Simulation summary

Formula  Symmetry  Theory  Result  lab value
MgCoAs2O7  #14  r²SCAN+U  G-modulus 49 GPa; E 127 GPa  -
ordered ZnSe0.8S0.2  #160  HSE06  calculated minimum vertical gap between the valence and conduction bands 2.37 eV; calculated E_gap with SO coupling 2.23 eV; density 4.97 g/cm³; energy relative to the most stable decomposition products 8 meV atom⁻¹  ZnSe0.8S0.2 (P63mc): band gap 2.84 eV (nanostructure, UV-vis absorption edge)